Computed values

1. SrAl2S4 (I422): vdW-DF2 volume 25.1 Å³ per atom
2. rhombohedral Te2Se (#160): rev-vdW-DF2 volume 30.6 Å³ per atom
3. α-P3N5 (C2/c): PET-MAD-S 1.6 (machine-learned potential) volume 12.3 Å³ per atom [experiment: P3N5 (Imm2): volume 9.25 Å³/atom (diffraction)]
4. orthorhombic Pd3Pt3Y2 (#47), +3% isotropic strain within the (001) plane: GGA-PBEsol volume 17.1 Å³ per atom
5. monoclinic Ag2SbGaTe4 (#5): GGA-PBEsol (remark: doubtful: it relaxed to a cell whose proportions differ from the given one's by over 8%) volume 32.9 Å³ per atom
6. cubic CuCo4Se8 (#216), +2.4% [001] uniaxial strain: GGA-PBEsol volume 18.1 Å³ per atom
7. tetragonal NiCo2Ge3 (#123): r²SCAN volume 12.3 Å³ per atom
8. orthorhombic C5H6IN3O2 (#19), pressure: 2 GPa: r2SCAN+D3(BJ) volume 10.8 Å³ per atom [experiment: C5H6IN3O2 (P212121) at ambient pressure: volume 12.28 Å³/atom (173 K, diffraction)]
9. orthorhombic MgSrS2 (#59): MACE-MPA-0 (machine-learned potential) volume 23.6 Å³ per atom
10. monoclinic CdSn2O2I2 (#12): vdW-DF3-opt2 volume 24.8 Å³ per atom
11. monoclinic GaInAg2SeTe3 (#8), 50% unlike-species pairs, Cm ordering: GGA-PBEsol volume 30.0 Å³ per atom
12. Ag3HfRh8 (P3m1): HSE06 volume 15.6 Å³ per atom